First-principles data

formula & space group & case & functional & remark & result & expt. \\
\hline
ZnSnAs2 & P-4m2 & - & PBE & - & energy relative to the P3m1 structure -42.85 meV/atom & - \\
TaTi2VO8 & Cm & - & PBE & doubtful: the gap is so narrow that the bands may be inverted & mean electron mass 2.34 m_e & - \\
LiMnF3 & R-3 & -1.5% biaxial strain in the (11-20) plane & PET-OMat-S (machine-learned potential) & - & volume 11.5 Å³/atom & - \\
MoS2 & - & two-dimensional crystal & PBEsol & - & ionization energy 5.97 eV & - \\
Rb2DyCuCl6 & Fm-3m & - & PET-OMat-S (machine-learned potential) & - & volume 28.1 Å³/atom & - \\
AlB2As3 & P-3m1 & at 1 GPa & PBE+D3(BJ) & - & change in volume -1.488 % & - \\
NbWCo4 & F-43m & -0.75% uniaxial strain along [110] & PBEsol & - & volume 11.9 Å³/atom & - \\
wurtzite InP & P63mc & +1.6% uniaxial strain along [1-100] & Vashishta (force field) & without LO-TO splitting & top optical phonon 354 cm-1 & unstrained InP (zinc blende, F-43m): highest zone-centre phonon 302 cm⁻¹ (confocal micro-Raman) \\
SnSiC2 & R3m & - & r2SCAN & doubtful: it includes the strain energy of another functional's geometry & energy of formation 0.34 eV/atom & - \\
Zn4S2SeTe & Pmm2 & -2% biaxial strain in the (010) plane & PBEsol & doubtful & static permittivity 10.2 & - \\
Sr2IrO4 & I4/mmm & - & LDA & - & computed band gap 0.00 eV & Sr2IrO4 (I41/acd): band gap 0.24 eV \\
CuSn4AuBi4 & C2 & +1.6% biaxial strain in the (001) plane & PBE & - & volume 28.4 Å³/atom & - \\
Ti2TaNbSi2Ge2 & Pmm2 & +2% biaxial strain in the (010) plane, other dimensions held & PBEsol & - & density of states at the Fermi level 0.518 states/eV per atom & - \\
RuGe & P6_3/mmc & - & PBE & - & energy relative to the P213 structure 509.8 meV/atom & - \\
Ti2CoCu & P4/mmm & - & SevenNet-0 (machine-learned potential) & without LO-TO splitting & top optical phonon 224 cm-1 & - \\
ferroelectric LiTaO3 & - & - & PBEsol & - & elastic constant C33 275.7 GPa; elastic constant C44 97.63 GPa & C33 276 GPa (298 K), C44 96 GPa \\
anatase TiO2 & I4_1/amd & - & PBE & - & computed band gap 2.10 eV & band gap 3.2 eV (anatase, bulk) \\
ZnSnN2 & R3m & - & PET-MAD-S 1.6 (machine-learned potential) & - & volume 13.6 Å³/atom & - \\
InAlO3 & Cc & - & PBE & - & shortest distance from In to its first shell of neighbours 2.096 Å; longest distance from In to its first shell of neighbours 2.175 Å & - \\
Li2MgPbGe2 & R3m & - & PET-OMat-S (machine-learned potential) & without LO-TO splitting & top optical phonon 284 cm-1 & - \\
B2 HfRu & Pm-3m & - & PBEsol & - & volume 16.4 Å³/atom & volume 16.90 Å³/atom (diffraction) \\
NiGa2Se4 & I-42m & +1% biaxial strain in the (001) plane & SevenNet-0 (machine-learned potential) & - & energy relative to the unstrained cell 0.778 meV/atom; mean in-plane stress, positive in tension 0.520 GPa & - \\
cubic SrTiO3 & Pm-3m & -3% uniaxial strain along [111] & rigid-ion Morse (force field) & - & energy relative to the unstrained cell 10.62 meV/atom; uniaxial stress, positive in tension -9.440 GPa & - \\
ZrTi2VSi4 & Pmm2 & at 4 GPa & PBEsol & - & lattice constant a 3.563 Å; lattice constant b 7.290 Å; lattice constant c 4.484 Å; density 4.993 g/cm³; mean distance to the nearest neighbour 2.540 Å; shortest distance from Zr to its first shell of neighbours 2.682 Å & - \\